* FeBr3 (R-3), at 1 GPa: hybrid DFT (HSE06) theoretical direct gap E_g,dir 2.385 eV, maximum local spin moment 4.083 μB [experiment: FeBr3 (R-3) at ambient pressure: ordered moment 4.9 μB (single crystal, for Fe, 4.8 K, single-crystal neutron diffraction)]
* Al₃GaBP₅ (Cm), -1% uniaxial strain along [001]: TASK theoretical direct gap E_g,dir 1.704 eV
* BeCu₂GeSe₄ (I4̄): DFT-PBEsol theoretical direct gap E_g,dir 0.358 eV
* Ga₄Al₃NAs₆ (R3m): DFT (r2SCAN) theoretical direct gap E_g,dir 0.169 eV
* BSe (R3̄m), at 2 GPa: r2SCAN+D3(BJ) theoretical direct gap E_g,dir 3.126 eV
* LaPb₂TaO₆ (I4/m): hybrid DFT (HSE06) theoretical direct gap E_g,dir 2.959 eV
* Al₂Ga₆P₂Sb₅As (Cm): DFT (r2SCAN) theoretical direct gap E_g,dir 0.223 eV
* Hf₂Ag₂ZnF₁₄ (C2/m): hybrid DFT (HSE06) theoretical direct gap E_g,dir 1.387 eV
* monoclinic InNbO₄: DSH theoretical direct gap E_g,dir 5.959 eV
* SO2 (Aea2), +2% uniaxial strain along [010], other dimensions held: B1WC theoretical direct gap E_g,dir 5.007 eV
* HfSnS₄ (P3̄m1), on the lattice of HfTiS4: rVV10 theoretical direct gap E_g,dir 1.278 eV
* Ga₇AlTe₃Se₅ (P3m1), +1.5% biaxial strain in the (0001) plane: MN15 theoretical direct gap E_g,dir 2.237 eV